Computed values

Q: What does rigid-ion Morse (force field) give for Al4GeSiO10 (space group Amm2, no. 38) (remark: doubtful: it relaxed to a cell whose proportions differ from the given one's by over 8%)?
A: The lowest optical phonon at the zone centre (negative if imaginary) is 85.39 cm⁻¹.

Q: What does SevenNet-l3i5 (machine-learned potential) give for Be2CdZn2S5 (space group R3m, no. 160)?
A: The lowest optical phonon at the zone centre (negative if imaginary) is 42.79 cm⁻¹.

In the lab, unstrained Pt3Ag (Pm-3m) shows a volume of 14.83 Å³/atom (diffraction).
Task: estimate the PET-OMat-S (machine-learned potential) result for L12 Pt3Ag (space group Pm-3m, no. 221) (+0.8% [001] uniaxial strain).
Answer: volume 16.0 Å³/atom

Task: estimate the GFN1-xTB (tight binding) result for Sn5Ge2Si3 (space group Imm2, no. 44) (remark: without LO-TO splitting).
Answer: highest zone-center phonon frequency 420 cm-1

In experiments on unstrained Ga2O3 (α, corundum, R-3c), the band gap is 5.1 eV.
Task: estimate the HSE result for corundum-type gallium oxide (biaxial ε∥ = +2%, (10-10) plane).
Answer: theoretical band gap 4.21 eV

Task: estimate the HSEsol result for ScSnSbTe4 (space group R3m) (+2% uniaxial strain along [0001], other dimensions held).
Answer: theoretical smallest direct gap 0.744 eV

Q: What does r²SCAN give for CaZnOTe (space group P63mc, no. 186)?
A: The mean electron effective mass is 0.27 m_e.

Q: What does GGA-PBEsol give for SiAsN (space group P213, no. 198)?
A: The hole mass (harmonic mean over directions) is 0.353 m_e and the energy of mixing from SiN2 and SiAs2 in the Pa-3 structure is 403.0 meV/atom.

Task: estimate the GGA-PBEsol result for PdAu2Sn4 (space group R-3m, no. 166) (+2% [0001] uniaxial strain) (remark: without LO-TO splitting).
Answer: highest zone-center phonon frequency 170 cm-1

Q: What does rVV10 give for P2SSe2 (space group C2/m, no. 12)?
A: The formation energy is -0.03 eV/atom.

Q: What does BEEF-vdW give for In2AgZn (space group Pm, no. 6) (remark: doubtful)?
A: The mean Fermi velocity is 9.883 10⁵ m/s.

Task: estimate the WC result for TlPF6 (space group R-3m).
Answer: theoretical smallest direct gap 6.229 eV